Crystal	Space group	Case	Theory	Remark	Result	experimental value
trigonal TaVN2	P31m, trigonal	at the lattice parameters of TaNbN2	HSE06	doubtful	calculated direct gap Eg,dir 0.654 eV	-
tetragonal KRbRuSe2Cl4	I-4m2, tetragonal	-	MACE-MPA-0 (machine-learned potential)	doubtful: it relaxed to a cell whose proportions differ from the given one's by over 8%	mean atomic volume 30.2 Å^3/atom	-
trigonal Cu2Al7	P-31m, trigonal	-	PET-OMat-S (machine-learned potential)	without LO-TO splitting	highest phonon wavenumber at q = 0 (without LO–TO splitting) 346 1/cm	-
alpha-Bi2Se3	-	uniaxial [0001] strain of -4.5%	rVV10	-	mean atomic volume 29.3 Å^3/atom	unstrained Bi2Se3 (R-3m): volume 28.38 Å³/atom (diffraction)
monoclinic Ti2HgCl4	C2/m, monoclinic	-	PET-OMAD-S+D3(BJ) (machine-learned potential)	-	formation energy per atom -1.34 eV atom⁻¹	-
orthorhombic Y2CoNiIn4	Amm2, orthorhombic	-	AM05	-	electronic density of states near the Fermi level (within about 0.4 eV) 0.678 states/eV per atom; mixing energy relative to YNiIn2 and YCoIn2 in the Cmcm structure -1.267 meV/atom	-
orthorhombic ordered HgS0.4Se0.6	Imm2, orthorhombic	-	Stillinger-Weber (force field)	-	lowest zone-center optical phonon frequency (negative if imaginary) 40.18 1/cm	-
hexagonal MgCuAl	P-62m, hexagonal	-	PBEsol	-	ρ(300 K) 9.0 uOhm cm	-
orthorhombic SiC	Imm2, orthorhombic	ε_biax = +0.8% in the (100) plane	mTASK	-	calculated direct gap Eg,dir 2.340 eV	unstrained SiC (3C, F-43m): smallest direct gap 6.0 eV (298 K)
orthorhombic Au2CdGeSe2Te2	Fmm2, orthorhombic	-	PBEsol	without LO-TO splitting	highest phonon wavenumber at q = 0 (without LO–TO splitting) 221 1/cm	-
PbZnSe2	P63mc	-	r2SCAN	-	mean atomic volume 29.9 Å^3/atom	-
wurtzite BP	P63mc	-0.8% uniaxial strain along [11-20]	HSE06	-	calculated energy gap 1.70 eV	unstrained BP (F-43m): band gap 2.1 eV